Simulation summary

## GeSb2Se2Te2 (Imm2), at 2 GPa
HSE06 results
theoretical bandgap: 0.00 eV

## Al2PAs (Pm), +1.6% uniaxial strain along [010], other dimensions held
GFN1-xTB (tight binding) results
strain energy per atom: 1.991 meV per atom
uniaxial stress (tension positive): 1.824 GPa

## zinc-blende AlP (F-43m), at 6 GPa
r²SCAN+D3(BJ) results
remark: without LO-TO splitting
ω_max(Γ): 478 cm^-1
expt.: AlP (F-43m) at ambient pressure: zone-centre TO phonon = 13.2 THz

## GeBiSbS4, 2D sheet
r2SCAN results
remark: doubtful
electron affinity: 5.98 eV

## VTaS5 (Pmm2, No. 25), at 9 gigapascals
PBE results
density of states within about 0.4 eV of the Fermi energy: 0.551 states/eV per atom
spin polarisation of the electronic states near the Fermi level: 4.07 %
maximum atom-resolved spin moment: 0.232 Bohr magnetons

## SnCdNa2Se4 (C2/m, No. 12)
HSE06 results
theoretical min. direct gap: 1.078 eV

## CuAgO (Cmcm, No. 63), ε_biax = +1.5% in the (100) plane
PBE+D3(BJ) results
theoretical bandgap: 0.77 eV

## InCu2ScO4 (P312, No. 149)
PW91 results
harmonic average of the effective mass of holes over crystal directions: 3.228 m0

## defect chalcopyrite Al2HgSe4 (I-4, No. 82), ε_biax = +1.5% in the (110) plane
PBEsol results
theoretical bandgap: 1.37 eV

## PtPdAsI (P3m1, No. 156)
PBEsol results
remark: doubtful: it includes the strain energy of another functional's geometry
ΔH_f: -0.09 eV atom⁻¹

## Pb2CGe (P3m1, No. 156)
PBE results
volume per atom: 23.8 A^3/atom

## bismuth manganese trioxide (BiMnO3) (P4mm, No. 99)
PBE results
remark: doubtful: it includes the strain energy of another functional's geometry
ΔH_f: -1.29 eV atom⁻¹

## RuRhCo2Al4 (Pmm2)
PBEsol results
density of states within about 0.4 eV of the Fermi energy: 0.398 states/eV per atom

## lanthanum scandium oxide (LaScO3) (P-3m1, No. 164)
AM05 results
theoretical bandgap: 2.95 eV
expt.: LaScO3 (Pnma): band gap = 6.0 eV (onset of optical conductivity)

## SnRu2Sr3O9 (Cmmm, No. 65), ε_biax = +1.5% in the (001) plane
PBE results
a: 5.775 Å
b lattice parameter: 17.30 Å
length of lattice vector c: 3.988 Å
crystallographic density D_x: 6.064 g cm⁻³
mean NN distance: 2.171 Å
shortest Sn nearest-neighbour distance: 1.994 Å

## VMg4N4 (P-43m, No. 215), spins antiparallel between neighbouring (001) planes
PBEsol results
remark: doubtful
density of states within about 0.4 eV of the Fermi energy: 0.344 states/eV per atom

## AsSbSTe2, 2D sheet
PBE+D3(BJ) results
harmonic average of the effective mass of holes over crystal directions: 0.605 m0

## CsCl-type NiMn
AM05 results
density of states within about 0.2 eV of the Fermi energy: 0.766 states/eV per atom
mean magnitude of the group velocity on the Fermi surface: 3.437 10⁵ m/s
spin polarisation of the electronic states near the Fermi level: -64.73 %
maximum atom-resolved spin moment: 3.400 Bohr magnetons

## TaTiO4 (R-3m, No. 166)
revPBE results
net spin moment: 0.17 μB per atom

## AlB6N7 (Fmm2, No. 42), at 1 gigapascals
r²SCAN+D3(BJ) results
longest Al bond length in the first coordination shell: 1.742 Å
ΔV/V_0: -2.482 %

## V3P2Se3 (P-62m, No. 189)
SevenNet-0 (machine-learned potential) results
ΔH_f: -0.22 eV atom⁻¹

## Nb2SrBa3O9 (P-3m1, No. 164)
PBEsol results
theoretical min. direct gap: 3.070 eV

## RuIrCo2 (C2/m), +1.6% uniaxial strain along [010]
PBE results
density of states within about 0.2 eV of the Fermi energy: 1.470 states/eV per atom
mean magnitude of the group velocity on the Fermi surface: 3.270 10⁵ m/s
spin polarisation of the electronic states near the Fermi level: -9.61 %
maximum atom-resolved spin moment: 1.262 Bohr magnetons
strain energy per atom: 3.711 meV per atom
uniaxial stress (tension positive): 5.822 GPa

## Rb4HCl3 (P4/mmm, No. 123)
PBEsol results
volume per atom: 33.4 A^3/atom